Formula & Symmetry & System & Method & Remark & Result & expt. \\
\hline
AlB2-type niobium diboride & P6/mmm & - & r²SCAN & without LO-TO splitting & maximum zone-center phonon frequency (no LO-TO splitting) 797 cm⁻¹ & - \\
Sn2GaAu2Sb & P-4m2 & - & MACE-MPA-0 (machine-learned potential) & - & lowest zone-centre optic mode frequency (negative when imaginary) 26.86 cm⁻¹ & - \\
zirconium(III) nitride & P63/mmc & (0001) plane strained biaxially by -1.5% & CHGNet 0.3.0 (machine-learned potential) & - & volume 12.0 Å³/atom & unstrained ZrN (Fm-3m): volume 11.99 Å³/atom (diffraction) \\
WSnS2Se2 & P3m1 & - & PBE+D3(BJ) & - & volume 20.8 Å³/atom & - \\
ReMoS4 & P-6m2 & - & LDA & - & electronic DOS in a window of about ±0.2 eV centered on the Fermi energy 0.566 states/eV per atom & - \\
cobalt metal & Fd-3m & - & WC & doubtful: it includes the strain energy of another functional's geometry & energy with respect to the hexagonal close-packed structure 234.4 meV/atom & - \\
In8Te2Se3S3 & Cm & - & rev-vdW-DF2 & - & volume 30.3 Å³/atom & - \\
Al2CoTi & P3m1 & - & GGA-PBE & - & electronic DOS in a window of about ±0.2 eV centered on the Fermi energy 0.765 states/eV per atom; spin polarization near the Fermi level -30.46 %; largest local spin magnetic moment μ_spin 0.519 Bohr magnetons; polarization-averaged intraband plasma energy 2.461 eV; in-plane Drude plasma frequency 2.447 eV; Drude plasma frequency for light polarized along c 2.489 eV & - \\
NbW & Cmmm & - & GGA-PBEsol & - & volume 16.4 Å³/atom & - \\
Pb2SSe & C2/m & - & MACE-MPA-0 (machine-learned potential) & without LO-TO splitting & maximum zone-center phonon frequency (no LO-TO splitting) 236 cm⁻¹ & - \\
ZnGeAl & P4mm & - & GGA-PBEsol & - & formation energy 0.17 eV/atom & - \\
B8 baria & - & ε_[1-100] = -2.4%, uniaxial & SevenNet-l3i5+D3(BJ) (machine-learned potential) & - & volume 20.8 Å³/atom & - \\
Li4V5O12 & P-3 & - & r²SCAN & - & magnetization M 0.24 μ_B/atom & - \\
MoWPb2O8 & I-4 & (100) plane strained biaxially by -1.5% & PET-OMat-S (machine-learned potential) & - & volume 15.4 Å³/atom & - \\
Al3TiRu2 & Pmmm & - & PET-OMat-S (machine-learned potential) & - & lowest zone-centre optic mode frequency (negative when imaginary) -113.2 cm⁻¹ & - \\
Mo2VReS8 & P-6m2 & -2% biaxial strain in the (0001) plane & PBE+D3(BJ) & - & volume 16.5 Å³/atom & - \\